First-principles data

DFT-PBEsol predicts that Pb2HfZrO6 (R3m) (-0.5% uniaxial strain along [11-20]) has a calculated minimum direct energy gap of 2.959 eV.
GFN1-xTB (tight binding) predicts that wurtzite AlAs (P63mc) has a cell volume per atom of 21.7 Å^3/atom. When AlAs (F-43m) is measured, the volume is 22.67 Å³/atom (diffraction).
DFT-PBE gives K2PtH6 (Fm-3m, no. 225) an a-axis length of 8.173 angstrom, a mass density of 3.398 g/cm3, an average distance from each atom to its closest neighbor of 1.931 angstrom, a shortest center-to-vertex distance in the K coordination polyhedron of 2.916 angstrom and a maximum first-shell bond length around potassium of 2.916 angstrom.
PBE+D3(BJ) gives MoNbSe4 (P-6m2, no. 187) (at 2 GPa) a cell volume per atom of 19.6 Å^3/atom.
DFT-PBE gives ordered MgS0.2Te0.8 (I4/mmm, no. 139) a mass density of 4.395 g/cm3, an average distance from each atom to its closest neighbor of 2.785 angstrom, an a-axis length of 4.143 angstrom, a lattice parameter c of 29.23 angstrom and an average nearest-neighbor distance at the 6-coordinate Mg site of 2.933 angstrom.
DFT-PBEsol predicts that FeCo2Sn3 (Cmmm) has an electronic density of states near the Fermi level (within about 0.2 eV) of 1.043 states/eV per atom, a spin polarisation in the vicinity of the Fermi level of -59.55 % and a highest spin moment of any atom of 1.414 μ_B.
DFT-PBE predicts that K4LiAlF8 (C2/m, no. 12) has a CBM effective mass of 0.61 mₑ.
MS2 gives YLuSi2O7 (C2) a calculated minimum direct energy gap of 5.094 eV.
DFT-r2SCAN predicts that Rb3K3Au2O2 (P-4m2) (remark: doubtful: it includes the strain energy of another functional's geometry) has a formation energy per atom of -0.80 eV atom⁻¹.
r²SCAN+D3(BJ)-ATM predicts that rock-salt MgS (Fm-3m) has a cell volume per atom of 17.4 Å^3/atom. Experiment gives it a volume of 17.61 Å³/atom (diffraction).
DFT-PBEsol predicts that Ba2LaRuO6 (P-1, no. 2) (ε = +2% along [100], all other strain components zero) has a highest spin moment of any atom of 1.954 μ_B, a total energy per atom referenced to zero strain of 2.309 meV atom⁻¹ and a uniaxial stress (tension positive) of 2.628 GPa. Experimentally, unstrained Ba2LaRuO6 (P-1) has an ordered moment of 1.96 μB (powder, for Ru, neutron diffraction).
DFT-PBEsol predicts that a two-dimensional crystal of GeSe (+0.8% uniaxial strain along the shortest lattice vector) has a calculated electronic band gap of 0.87 eV.
DFT-PBE predicts that WP (F-43m, no. 216) has a formation energy per atom of 0.57 eV atom⁻¹.
DFT-HSE06 gives macedonite (PbTiO3) ((110)-plane biaxial strain: +2%, cell clamped out of plane) a calculated electronic band gap of 2.98 eV.
SCAN gives FeB-type TiSi (Pnma) a calculated electronic band gap of 0.00 eV. In the lab, TiSi (Pnma) shows a band gap of 0 eV (metallic, no gap).
PBE+D3(BJ) gives AuO2 (Cmcm, no. 63) (ε = +1.6% along [100], all other strain components zero) an electronic density of states near the Fermi level (within about 0.2 eV) of 0.778 states/eV per atom, a total energy per atom referenced to zero strain of 3.458 meV atom⁻¹ and a uniaxial stress (tension positive) of 5.382 GPa.
r²SCAN+D3(BJ) gives antifluorite Li2Te an elastic stiffness coefficient c44 of 23.47 GPa, a polycrystalline Poisson's ratio ν (Hill average) of 0.210, a longitudinal sound speed in the polycrystalline material of 4.001 km/s, a S-wave velocity of the polycrystalline material of 2.425 km/s and a θD from elastic constants of 282.6 K.
DFT-PBE gives Al3PAs2 (P3m1) a formation energy per atom of -0.53 eV atom⁻¹.
DFT-PBEsol predicts that AgCu3Ni2Sn2 (Pm) has a formation energy per atom of -0.04 eV atom⁻¹.
PBE+D3(BJ) gives In2BiF (P4/nmm, no. 129) ((001) in-plane biaxial strain of -1.6%) an electronic density of states near the Fermi level (within about 0.2 eV) of 0.254 states/eV per atom, a total energy per atom referenced to zero strain of 3.344 meV atom⁻¹ and an average of the two in-plane principal stresses (tension taken as positive) of -1.162 GPa.
rigid-ion Morse (force field) predicts that t-ZrO2 ((100) in-plane biaxial strain of -1.5%) (remark: doubtful) has a total energy per atom referenced to zero strain of 8.938 meV atom⁻¹ and an average of the two in-plane principal stresses (tension taken as positive) of -8.942 GPa.
PET-OMat-S (machine-learned potential) gives Pt6TiSi2 (P-6, no. 174) a bulk modulus B0 of 202 GPa.
DFT-PBE predicts that MoSiC2 (P3m1, no. 156) (remark: doubtful) has an electronic density of states near the Fermi level (within about 0.2 eV) of 0.280 states/eV per atom.
DFT (LDA) gives ordered HfGe0.5Sn0.5 (P3m1, no. 156) (remark: doubtful: it includes the strain energy of another functional's geometry) a formation energy per atom of 0.42 eV atom⁻¹.
PET-MAD-S 1.6 (machine-learned potential) gives NaYF4 (R-3m, no. 166) (+0.5% uniaxial deformation along [0001]) (remark: without LO-TO splitting) a highest optical phonon frequency at Γ of 454 cm^-1.
DFT-HSE06 predicts that Cu3NbTe2S2 (Cmm2, no. 35) has a calculated electronic band gap of 1.75 eV.
rev-vdW-DF2 predicts that ordered W0.5Mo0.5O3 (Pm, no. 6) (remark: doubtful) has a CBM effective mass of 0.73 mₑ.
mBJ gives Au2BiS3 (P21/c) a mh* (harmonic average over directions) of 0.973 mₑ.
PET-OMat-S (machine-learned potential) predicts that AuInSTe (I212121, no. 24) has a formation energy per atom of -0.24 eV atom⁻¹.
DFT-r2SCAN gives ordered W0.5Mo0.5N (Pmm2, no. 25) (ε = +2% along [100], all other strain components zero) an average distance from each atom to its closest neighbor of 2.180 angstrom, a shortest center-to-vertex distance in the N coordination polyhedron of 2.154 angstrom and a maximum first-shell bond length around nitrogen of 2.237 angstrom.
DFT-PBEsol predicts that Sc3Zn2CdGa3O12 (Cm, no. 8) (-3% uniaxial deformation along [010]) has a maximum first-shell bond length around zinc of 1.969 angstrom and a mean ε_trans of 1.004 %.
PBE+D3(BJ) predicts that ordered In0.75Ga0.25Se (P3m1, no. 156) has an a-axis length of 3.954 angstrom, a lattice parameter c of 16.55 angstrom, a mass density of 5.409 g/cm3, an average distance from each atom to its closest neighbor of 2.612 angstrom, a shortest center-to-vertex distance in the In coordination polyhedron of 2.619 angstrom and a maximum first-shell bond length around indium of 2.779 angstrom.